Simulation summary

AlInP2 (P3m1) by MACE-MPA-0 (machine-learned potential) -> ΔE_f -0.20 eV/atom
AlBNSb (R3m) by vdW-DF-C09 -> density of states N(E) averaged over approximately E_F ± 0.2 eV 0.136 states/eV per atom
Sn3N4 (P6_3/m), optimized at 20 GPa from an initial P63/m cell by DFT (LDA) -> calculated band gap 0.86 eV; vs experiment: Sn3N4 (γ, spinel, Fd-3m) at ambient pressure: band gap = 1.6 eV (direct, approximate)
CdCu3O4 (Pm-3m) by PET-OMat-S (machine-learned potential) -> longitudinal wave speed c_L in a polycrystal 5.165 km s⁻¹, S-wave velocity of the polycrystalline material 1.814 km s⁻¹, θ_D from the mean sound velocity 277.7 K
HfSiO4 (F-43m) by DFT-r2SCAN -> calculated band gap 5.39 eV; vs experiment: HfSiO4 (amorphous): band gap = 6.0 eV
RuNiGe2 (P2_1) by DFT-PBE -> volume 13.8 Å3/atom
Hg3Bi2 (Pn-3m) by DFT-PBE (remark: doubtful: it includes the strain energy of another functional's geometry) -> ΔE_f 0.24 eV/atom
8H-SiC, biaxially strained by +3% in the (10-10) plane by DFT (LDA) -> calculated minimum direct band gap 2.710 eV; vs experiment: unstrained SiC (cubic, F-43m): smallest direct gap = 6.0 eV (300 K)
PbGe7 (P3m1) by DFT-PBE -> lattice parameter along the a axis 4.168 Å, unit-cell edge length c 13.88 Å, crystallographic density D_x 5.689 g cm⁻³, mean NN distance 2.535 Å, min. Pb–1NN distance 2.685 Å, maximum first-shell bond length around lead 2.765 Å
ScBi2SbTe6 (R3m) by PET-MAD-S 1.6+D3(BJ) (machine-learned potential) -> volume 33.0 Å3/atom
rutile-type ZrO2 (P42/mnm) by DFT-r2SCAN (remark: doubtful: it includes the strain energy of another functional's geometry) -> total energy relative to the CaF₂-type structure 6.17 meV per atom
Sr3ReH7 (P6_3/mmc) by DFT-PBEsol -> calculated band gap 0.79 eV
Al2MoO6 (P4_2/mnm) by DFT-PBE -> lowest optical-branch frequency at the BZ center (negative for an imaginary mode) 79.98 cm-1
alpha-Ta5Si3 (I4/mcm), -0.5% biaxial strain in the (110) plane by DFT-r2SCAN -> volume 15.7 Å3/atom; vs experiment: unstrained Ta5Si3 (I4/mcm): volume = 15.76 Å³/atom (diffraction)
TiW (Cmmm), biaxially strained by +0.8% in the (010) plane by MACE-MPA-0 (machine-learned potential) -> volume 16.2 Å3/atom
CaF2-type NiSi2, biaxially strained by +1% in the (001) plane by DFT-PBE -> density of states N(E) averaged over approximately E_F ± 0.2 eV 0.293 states/eV per atom, average band velocity magnitude at E_F 6.742 10⁵ m/s
ordered SrZr0.5Ti0.5O3 (I4/m), [001] axis strained uniaxially by +1% by DFT-r2SCAN -> volume 13.0 Å3/atom
AgCuCl2 (P3m1), under an applied pressure of 2 GPa by GFN1-xTB (tight binding) -> lowest optical-branch frequency at the BZ center (negative for an imaginary mode) 35.17 cm-1
TiAgGa2 (P4/mmm) by PET-OMat-S (machine-learned potential) (remark: without LO-TO splitting) -> highest Γ-point phonon frequency 242 cm-1
SbGaB2N4 (Amm2) by DFT (LDA) -> volume 9.7 Å3/atom
RbLaZr2S6 (P4/mmm) by SevenNet-l3i5 (machine-learned potential) -> Hill-averaged shear modulus G_H 30.37 GPa, VRH Young's modulus 80.38 GPa, elastic constant C11 140.0 GPa, elastic constant C12 34.40 GPa, elastic constant C13 44.85 GPa, elastic constant C33 156.1 GPa
CsAgO (I4/mmm), under an applied pressure of 4 GPa by MACE-MPA-0 (machine-learned potential) -> volume 24.7 Å3/atom; vs experiment: CsAgO (I4/mmm) at ambient pressure: volume = 26.96 Å³/atom (diffraction)
K3AuH4O4 (Imm2) by DFT-PBEsol -> crystallographic density D_x 4.085 g cm⁻³, mean NN distance 1.505 Å, lattice parameter along the a axis 3.806 Å, cell length b 7.313 Å, unit-cell edge length c 11.17 Å, mean distance between the potassium site and the 10 closest atoms 2.748 Å
ordered Zr0.5Ti0.5N (C2/m), [001] axis strained uniaxially by -4.5% by vdW-DF-cx -> density of states N(E) averaged over approximately E_F ± 0.4 eV 0.379 states/eV per atom